Computed values

r2SCAN run on MgRuZn (space group No. 74) finished: computed band gap = 0.00 eV
r2SCAN run on Fe₅Rh₃ (space group No. 229) finished: computed band gap = 0.00 eV
HSE06 run on LiSr₂InGe₂ (space group No. 62) finished: computed band gap = 0.07 eV
HSE06 run on Sr4N2ICl (space group R-3m) finished: computed band gap = 2.87 eV
r²SCAN+rVV10 run on vacancy-ordered double perovskite cesium tellurium bromide finished: computed band gap = 2.10 eV; vs measured: optical gap 2.68 eV (powder, UV-visible absorption)
r2SCAN run on NaCr2PaO8 (space group I-4m2) finished: computed band gap = 0.78 eV
HSE06 run on Fr₂RbMoF₆ (space group No. 225) finished: computed band gap = 3.68 eV
HSE06 run on C₁₇H₁₇N₃O₂ (space group No. 7) finished: computed band gap = 3.11 eV
HSE06 run on CuAuO₂ (space group No. 194) finished: computed band gap = 0.00 eV
HSE06 run on Ni₄Pt₂O₉ (space group No. 165) finished: computed band gap = 0.00 eV
HSE06 run on TaOBr₂ (space group No. 12) finished: computed band gap = 1.78 eV
HSE06 run on In₂CrZr₂S₆ (space group No. 12) finished: computed band gap = 0.83 eV